Task: estimate the PBE+D3(BJ) result for hexagonal indium monotelluride [P6_3/mmc, no. 194] ((0001) biaxial strain, ε = -1.2%).
Answer: energy relative to the unstrained cell 2.210 meV/atom and mean in-plane stress, positive in tension -0.761 GPa

Q: What does DFT-PBEsol give for tetragonal Y2Sc5GaN8 [P4/mmm, no. 123] (remark: without LO-TO splitting)?
A: The highest zone-center phonon frequency is 631 cm⁻¹.

Q: What does DFT-PBE give for a sheet of ordered MoSe0.5S1.5 (uniaxial strain εxx = +2.4%, x ∥ shortest lattice vector)?
A: The mean electron effective mass is 0.46 electron masses.

Task: estimate the DFT-PBEsol result for cubic Ni3Zn [Pm-3m, no. 221].
Answer: net magnetic moment 0.32 μB per atom

Task: estimate the HSE06@PBE result for orthorhombic ordered GeS0.5Se0.5 [Pmn2_1, no. 31] (under uniaxial strain of -1.5% in the [100] direction, other dimensions fixed).
Answer: calculated smallest direct gap 1.540 eV
When unstrained GeS0.5Se0.5 (alloy, Pnma) is measured, the smallest direct gap is 1.38 eV (polarised absorption and photoreflectance).

Task: estimate the PBE+U result for orthorhombic Gd5Re2B2C5 [Cmmm, no. 65].
Answer: volume 15.3 Å³ per atom

Q: What does MACE-MPA-0 (machine-learned potential) give for NiBi2 [P31m]?
A: The bulk modulus is 44 GPa.

Task: estimate the PBE+D3(BJ) result for monoclinic ScAgBr4 [P2/m, no. 10].
Answer: static dielectric constant 9.4